## 2H-MoSe2 (P63/mmc)
r2SCAN meta-GGA results
bulk modulus: 35 GPa
expt.: bulk modulus = 45.7 GPa (2H, high-pressure X-ray diffraction)

## IrAs3 (Im-3)
revPBE results
elastic constant C33: 244 GPa
elastic constant C44: 78.6 GPa
elastic constant C66: 78.6 GPa

## LiN3 (#12)
revPBE+D3 results
elastic constant C33: 166 GPa
elastic constant C44: 3.1 GPa
elastic constant C66: 21.2 GPa

## fcc Ca
BLYP results
isotropic shear modulus: 6.08 GPa
isotropic Young's modulus: 16.1 GPa
isotropic Poisson's ratio: 0.325
elastic constant C11: 19.9 GPa
elastic constant C12: 13.1 GPa
elastic constant C13: 13.1 GPa
expt.: shear modulus = 7.85 GPa (348 K), Young's modulus = 20 GPa (fcc), Poisson's ratio = 0.31 (fcc, polycrystal), C11 = 27.8 GPa (inelastic neutron scattering), C12 = 18.22 GPa (inelastic neutron scattering)

## tetragonal CaWO4
BLYP results
remark: the highest of several in any direction
LO phonon at Γ: 854 cm⁻¹

## hcp Y (#194)
DFT-LDA results
longitudinal speed of sound: 3.97 km/s
transverse speed of sound: 2.27 km/s
Debye temperature: 242 K
expt.: longitudinal speed of sound = 4.38 km/s, transverse speed of sound = 2420 m/s (α), Debye temperature = 256 K (calorimetric)

## Ni2VGa (#225)
DFT (PBE) results
lattice constant a: 5.804 Å
expt.: a = 5.806 Å (diffraction)

## BiNbO4 (#52)
r2SCAN+rVV10 results
lattice constant a: 5.677 Å
lattice constant b: 11.664 Å
lattice constant c: 4.988 Å
expt.: a = 5.683, b = 11.717, c = 4.985 Å (diffraction, on the paper's own axes)

## T′-Nd2CuO4
DFT (PBEsol) results
remark: 4f levels left out
calculated band gap: 0.00 eV

## phenakite (Be2SiO4)
optB86b-vdW results
lattice constant a: 12.532 Å
lattice constant c: 8.290 Å
expt.: a = 12.472, c = 8.252 Å (phenacite)

## orthorhombic YFeO3 (Pnma)
DFT-LDA results
lattice constant a: 5.427 Å
lattice constant b: 7.227 Å
lattice constant c: 5.002 Å
expt.: a = 5.576, b = 7.6, c = 5.28 Å (powder XRD, on the paper's own axes)

## Cs2W3O9(TeO3) (#173)
DFT (PBEsol) results
remark: of the electrons alone, at long wavelengths
refractive index: 2.14
birefringence: 0.164

## AgAuTe4 (P2/c)
PBE0 results
lattice constant a: 9.025 Å
lattice constant b: 4.677 Å
lattice constant c: 10.140 Å
cell angle β: 123.73 degrees
expt.: b = 4.478 Å (X-ray structure refinement, on the paper's own axes)

## iodargyrite (AgI)
DFT (PBE) results
bulk modulus: 26 GPa
expt.: bulk modulus = 24 GPa (B4, 295 K)

## BiSbTeSe2 (R3m)
r2SCAN meta-GGA results
cohesive energy: 2.74 eV per atom

## CdCl2-type CoCl2 (R-3m)
DFT (PBE) results
calculated least direct gap: 0.41 eV
expt.: optical gap = 3.35 eV (single crystal, charge-transfer absorption edge)